Simulation summary

| compound | symmetry | system | functional | remark | result | measured |
|---|---|---|---|---|---|---|
| tetragonal AlZn₃ | I4/mmm | - | r²SCAN+rVV10 | - | modulus of elasticity in shear 15 GPa; Young's modulus 43 GPa | - |
| (411) cubic AlSi₃₁ surface | I4̄3m | - | r²SCAN | - | surface formation energy 1.5 J m-2 | - |
| (100) cubic GeSi₃₁ surface | I4̄3m | - | r²SCAN | - | IP 4.8 eV | - |
| beta-Ga₂O₃ | - | Sn on the Ga site (SnGa) | the study of a defect (r²SCAN, against HSE06's band edges) | - | energy of formation of the defect with the Fermi energy at the gap centre, in the growth limit that favours it -0.74 eV | - |
| β-V2O5 | P21/m | interstitial Ar | r²SCAN+rVV10, against HSE06's band edges | - | position of the defect's donor level below E_CBM 1.36 eV; min(ET − EV, EC − ET) for the deepest defect level 1.36 eV | - |
| rhombohedral AgBa₂O₂Cl | R3̄m | - | r²SCAN | - | magnetization M 0.0 Bohr magnetons per atom | - |
| orthorhombic Os₈Y₃B₆ | Fmmm | - | r²SCAN+rVV10 | - | ρ_calc 13.45 g/cm3; signed distance to the hull of all other phases (positive above) 50 meV/atom; cohesive energy Ec 7.44 eV atom⁻¹; D(EF) 0.61 per eV per atom | - |
| (321) cubic HfSi₃₁ surface | I4̄3m | - | r²SCAN | may be polar | surface formation energy 1.5 J m-2 | - |
| LiRhIn2 | Fm-3m | (110) surface | r²SCAN | - | surface formation energy 0.9 J m-2 | - |
| (110) cubic Zn₁₆S₁₅Br surface | I4̄3m | - | r²SCAN | - | surface formation energy 0.5 J m-2 | - |
| monoclinic AuLu₈Na₇S₁₆ | C2 | - | HSE06 | - | ρ_calc 5.29 g/cm3; signed distance to the hull of all other phases (positive above) 20 meV/atom | - |
| (111) cubic AlHfAu₂ surface | Fm3̄m | differently terminated | r²SCAN+rVV10 | - | surface formation energy 1.5 J m-2 | - |
| Cu26Pb | Fm-3m | - | r²SCAN | - | magnetization M 0.0 Bohr magnetons per atom | - |
| rhombohedral AuSr₂O₂Br | R3̄m | - | r²SCAN+rVV10 | - | ρ_calc 5.88 g/cm3; signed distance to the hull of all other phases (positive above) 16 meV/atom; cohesive energy Ec 4.71 eV atom⁻¹ | - |
| orthorhombic AlIr₂Y₂ | Immm | - | r²SCAN | - | ρ_calc 9.70 g/cm3; signed distance to the hull of all other phases (positive above) -25 meV/atom; cohesive energy Ec 6.21 eV atom⁻¹; D(EF) 0.46 per eV per atom | - |
| ZB InP | - | - | HSE06+D3 | - | cell volume per atom 25 Å³/atom | volume = 25.41 Å³/atom (diffraction) |
| rhombohedral LuNaS₂ | R3̄m | - | r²SCAN | - | frequency shift per unit pressure of the highest Gamma-point phonon 4.78 cm⁻¹ per GPa; Grüneisen constant of the highest-wavenumber vibration at the Brillouin zone centre 0.84; pressure-induced shift rate of the highest-frequency Raman peak 4.78 cm⁻¹ per GPa; minimum Grüneisen parameter of zone-center modes above 50 cm⁻¹ 0.75; bulk modulus under hydrostatic pressure 51 GPa; maximum zone-center phonon frequency without the nonanalytic correction 290 cm-1 | - |
| (110) cubic Zn₁₆OS₁₅ surface | I4̄3m | differently terminated | r²SCAN | - | surface formation energy 1.3 J m-2 | - |
| tetragonal SnY₂Te | P4/mmm | - | r²SCAN+rVV10 | - | cell volume per atom 29 Å³/atom | - |
| Sr2AgO2Br | R-3m | (0001) surface | r²SCAN+rVV10 | may be polar | surface formation energy 1.6 J m-2 | - |
| cubic Ga₂₇As₂₆Te | F4̄3m | - | r²SCAN | - | modulus of elasticity in shear 36 GPa; Young's modulus 91 GPa | - |
| CdZn3Se4 | P-43m | - | evGW0 | - | calculated bandgap energy 2.5 eV | CdZn3Se4 (alloy, F-43m): band gap = 2.46 eV (film, 15 K, photoluminescence) |
| ThCr2Si2-type Co₂SrSi₂ | - | - | PBEsol | - | magnetization M 0.0 Bohr magnetons per atom | - |
| cubic Ga₂₇As₂₆Se | F4̄3m | - | r²SCAN | - | compression modulus 67 GPa | - |